Calculated properties

[DFT-PBEsol] TiRuAgAl (I-4m2), neutral Ag-on-Ti antisite, 36-atom cell: mean density of states in a window of roughly ±0.4 eV centred on E_F = 0.510 states/eV per atom
[DFT (LDA)] CrPt3 (I4/mmm): mean density of states in a window of roughly ±0.4 eV centred on E_F = 1.089 states/eV per atom, maximum site-projected spin moment = 1.923 Bohr magnetons [experiment: CrPt3 (Pm-3m): ordered moment = 2.88 μB (for Cr, polarized neutron diffraction)]
[HISS] TiVGe (I4/mmm), neutral N interstitial, 30-atom cell: mean density of states in a window of roughly ±0.4 eV centred on E_F = 0.354 states/eV per atom
[DFT-PBEsol] TiNi4Al5 (P4/mmm), Co replacing Ni (Co_Ni) (site 2 of 2), 1 of 16 replaced: mean density of states in a window of roughly ±0.4 eV centred on E_F = 0.539 states/eV per atom
[DFT (r2SCAN)] Zr2CoGa (P21/m): mean density of states in a window of roughly ±0.4 eV centred on E_F = 0.767 states/eV per atom
[mBEEF] In7As3Sb4 (C2/m), Si replacing In (Si_In) (next to 1 As and 5 Sb), 1 of 21 replaced: mean density of states in a window of roughly ±0.4 eV centred on E_F = 0.490 states/eV per atom
[DFT (LDA)] TaW3S2Se6 (Pm), I replacing Se (I_Se) (site 5 of 6), 1 of 12 replaced: mean density of states in a window of roughly ±0.4 eV centred on E_F = 0.321 states/eV per atom
[DFT-PBEsol] AuIn2 (Fm-3m), Ni replacing In (Ni_In), 1 of 16 replaced: mean density of states in a window of roughly ±0.4 eV centred on E_F = 0.432 states/eV per atom
[DFT-PBEsol] Ag4In (I4/m): mean density of states in a window of roughly ±0.4 eV centred on E_F = 0.278 states/eV per atom, Hill-averaged shear modulus G_H = 24.89 GPa, VRH-averaged elastic modulus E = 69.29 GPa, elastic tensor component C11 = 132.2 GPa, elastic tensor component C12 = 86.82 GPa, elastic tensor component C13 = 100.5 GPa
[vdW-DF3-opt2] Sc2HfPd3Ge3 (Amm2), neutral Sc antisite on the Pd site (Sc_Pd) (4-fold site), supercell of 36 atoms: mean density of states in a window of roughly ±0.4 eV centred on E_F = 0.536 states/eV per atom
[vdW-DF-cx] HfZr2Pd (P4/mmm), neutral Pd antisite on the Zr site (Pd_Zr), supercell of 32 atoms: mean density of states in a window of roughly ±0.4 eV centred on E_F = 0.908 states/eV per atom
[OFR2] BaIrPtO6 (P312): mean density of states in a window of roughly ±0.4 eV centred on E_F = 0.416 states/eV per atom, spin polarisation near the Fermi level = -4.01 %, maximum site-projected spin moment = 1.175 Bohr magnetons
[optB88-vdW] YCo2AlC (Cmcm), Rh replacing Co (Rh_Co), 1 of 12 replaced: mean density of states in a window of roughly ±0.4 eV centred on E_F = 0.610 states/eV per atom
[DFT (r2SCAN)] Hf9Zr3N5F (Cm), middle impurity pair: mean density of states in a window of roughly ±0.4 eV centred on E_F = 0.517 states/eV per atom
[rev-vdW-DF2] Hf3NbMn8 (P3m1): mean density of states in a window of roughly ±0.4 eV centred on E_F = 1.335 states/eV per atom, spin polarisation near the Fermi level = 7.15 %, maximum site-projected spin moment = 0.651 Bohr magnetons
[HSE06+D3(BJ)] 4H(a)-TaSe2, Pt replacing Ta (Pt_Ta) (site 1 of 3), 1 of 16 replaced (remark: doubtful: the cells may differ in a second way, such as a distortion that only some of them made, so their differences needn't come from the stated change): mean density of states in a window of roughly ±0.4 eV centred on E_F = 0.347 states/eV per atom